{"compound": "In₂SbBr", "space_group": "P6̄m2", "system": "external pressure of 4 GPa", "method": "PBEsol+D3(BJ)", "density of states within about 0.2 eV of the Fermi level [states/eV per atom]": 0.374}
{"compound": "ordered NiGe₀.₂₅Si₀.₇₅", "space_group": "Pm", "system": "applied [001]–[100] shear of +2.4%", "method": "DFT (PBEsol)", "density of states within about 0.2 eV of the Fermi level [states/eV per atom]": 0.277, "energy relative to the unstrained cell [meV/atom]": 2.996, "shear stress [GPa]": 3.292}
{"compound": "InBN₂", "space_group": "P3m1", "system": "external pressure of 4 GPa", "method": "MS2", "theoretical smallest direct gap [eV]": 0.865}
{"compound": "ScCu₂InO₄", "space_group": "C2/m", "method": "DFT-LDA", "mean electron effective mass [m_e]": 0.49}
{"compound": "YScInN3", "space_group": "Cmcm", "method": "RPBE", "remark": "doubtful: it includes the strain energy of another functional's geometry", "energy relative to the I4mm order [meV/atom]": 7.056}
{"compound": "1T-TiSe₂", "system": "+2% biaxial (0001) strain at constant perpendicular cell length", "method": "DFT-LDA", "mean Fermi velocity [10⁵ m/s]": 3.942, "energy relative to the unstrained cell [meV/atom]": 6.075, "mean in-plane stress, positive in tension [GPa]": 2.919}
{"compound": "EuCa₉Mg₅As₁₀", "space_group": "Cm", "method": "PBE+U", "largest spin moment on one atom [μB]": 6.740}
{"compound": "ordered Ga₀.₅Al₀.₅P", "space_group": "P3m1", "system": "external pressure of 1.5 GPa", "method": "PBE+D3(BJ)", "volume [Å³/atom]": 20.0}
{"compound": "NiO", "space_group": "R3̄m", "system": "-1% [112̄0] uniaxial strain", "method": "rigid-ion Morse (force field)", "volume [Å³/atom]": 9.1, "experiment": "unstrained NiO (Fm-3m): volume = 9.08 Å³/atom (diffraction)"}
{"compound": "Sm₆V₂Ga", "space_group": "Immm", "method": "DFT (PBE)", "remark": "4f levels left out", "theoretical gap between filled and empty bands at the mesh's k-points, which can be wider than the band gap (0 if under 0.1 eV) [eV]": 0.00}
{"compound": "B2 MnZn", "space_group": "Pm3̄m", "system": "+1.6% biaxial (001) strain at constant perpendicular cell length", "method": "PW91", "theoretical band gap [eV]": 0.00}
{"compound": "ordered Mg₀.₇₅Zn₀.₂₅O", "space_group": "Pm3̄m", "system": "applied [001]–[110] shear of +2.25%", "method": "DFT (PBE)", "energy relative to the unstrained cell [meV/atom]": 1.983, "shear stress [GPa]": 2.838}
{"compound": "HfSiO₄", "space_group": "Cmmm", "system": "(001)-plane biaxial strain: -1%", "method": "PBE0@PBE", "theoretical smallest direct gap [eV]": 4.510}
{"compound": "NbMoS₄", "system": "ultrathin sheet", "method": "DFT (PBEsol)", "density of states within about 0.2 eV of the Fermi level [states/eV per atom]": 0.474}
{"compound": "AlGaB2N4", "space_group": "Amm2", "system": "+2% uniaxial strain along [001]", "method": "MACE-MPA-0 (machine-learned potential)", "volume [Å³/atom]": 8.4}
{"compound": "Fe₂PtCo", "space_group": "Cmmm", "method": "SevenNet-0 (machine-learned potential)", "bulk modulus [GPa]": 92}
{"compound": "RhRu2Ag", "space_group": "P3m1", "method": "DFT (PBEsol)", "density [g/cm³]": 12.04, "mean distance to the nearest neighbour [Å]": 2.615, "lattice constant a [Å]": 2.718, "lattice constant c [Å]": 8.899, "mean distance from the Ru site to its 12 nearest neighbours [Å]": 2.684}
{"compound": "A15 V3As", "space_group": "Pm-3n", "system": "+1.5% biaxial strain in the (110) plane", "method": "DFT-LDA", "volume [Å³/atom]": 12.7}
{"compound": "NaSrTa₂O₆", "space_group": "Cmmm", "method": "DFT (PBEsol)", "volume [Å³/atom]": 12.5}
{"compound": "Sc₂YN₃", "space_group": "Immm", "method": "optB88-vdW", "volume [Å³/atom]": 12.6}
{"compound": "ordered Ge₀.₂₅Si₀.₇₅", "space_group": "P3m1", "system": "(0001)-plane biaxial strain: -1.5%", "method": "DFT (PBE)", "theoretical smallest direct gap [eV]": 0.828}
{"compound": "ordered Sn₀.₅Ge₀.₅Te", "space_group": "Pm", "system": "(001)-plane biaxial strain: +1%", "method": "PET-OMat-S (machine-learned potential)", "energy relative to the unstrained cell [meV/atom]": 1.616, "mean in-plane stress, positive in tension [GPa]": 0.797}
{"compound": "YInAl₂As₄", "space_group": "P4/mmm", "method": "DFT (PBE)", "density of states within about 0.2 eV of the Fermi level [states/eV per atom]": 0.336}
{"compound": "K2S2O4ClF", "space_group": "Pm", "system": "-1% uniaxial strain along [100]", "method": "DFT (PBEsol)", "longest distance from Cl to its first shell of neighbours [Å]": 2.564, "mean transverse strain [%]": 0.292}
{"compound": "MnNi", "space_group": "P6̄m2", "method": "DFT-LDA", "remark": "not the ground state; doubtful; without LO-TO splitting", "highest zone-center phonon frequency [cm-1]": 319}
{"compound": "Hf₃Co₃Ge₂Si", "space_group": "P6̄", "system": "fixed Ti₃Co₃Ge₂Si cell", "method": "DFT-LDA", "theoretical band gap [eV]": 0.00}
{"compound": "Lu2BiAlO6", "space_group": "I4/m", "method": "DFT (PBE)", "remark": "doubtful: it includes the strain energy of another functional's geometry", "formation energy [eV/atom]": -2.31}
{"compound": "ordered Sn₀.₂Si₀.₈C", "space_group": "P3m1", "method": "DFT (PBEsol)", "theoretical smallest direct gap [eV]": 2.315}
{"compound": "Pb₂BiTaO₆", "space_group": "Fm3̄m", "method": "SevenNet-l3i5 (machine-learned potential)", "volume [Å³/atom]": 15.9}
{"compound": "SiC", "space_group": "P3m1", "system": "+2.4% biaxial strain in the (10-10) plane", "method": "DFT (PBEsol)", "lattice constant c [Å]": 12.89, "density [g/cm³]": 3.097, "mean distance to the nearest neighbour [Å]": 1.893, "shortest distance from C to its first shell of neighbours [Å]": 1.892, "longest distance from C to its first shell of neighbours [Å]": 1.932, "strain normal to the (10-10) plane [%]": -0.779, "experiment": "unstrained SiC (4H, P63mc): density = 3.208 g/cm³ (288 K)"}
{"compound": "Pb₂ZrTiO₆", "space_group": "R3m", "method": "PBE0", "theoretical band gap [eV]": 4.84}
{"compound": "MnFe₄Co₃", "space_group": "Pm", "method": "DFT-LDA", "density of states within about 0.2 eV of the Fermi level [states/eV per atom]": 1.248, "spin polarisation near the Fermi level [%]": -3.06, "largest spin moment on one atom [μB]": 2.418}